DFT results

alpha-tin(II) oxide (P4/nmm), 2D form, 1 layer by r2SCAN+D3(BJ) => CBM depth below vacuum 2.4 eV; vs observed: SnO (P4/nmm): electron affinity = 3.8 eV (printed film about 4 nm thick, UPS)
tetragonal scheelite BiVO4 (I41/a), (001) surface, 8.7 Å film by r²SCAN => CBM depth below vacuum 5.3 eV
3R-WS2 (R3m), sheet, 1 layer by PBE+D3(BJ) => CBM depth below vacuum 3.8 eV
wurtzite zinc telluride (P6_3mc), (11-20) surface, 8.7 Å film by HSE06@PBE => CBM depth below vacuum 3.1 eV; vs observed: ZnTe (F-43m): electron affinity = 3.53 eV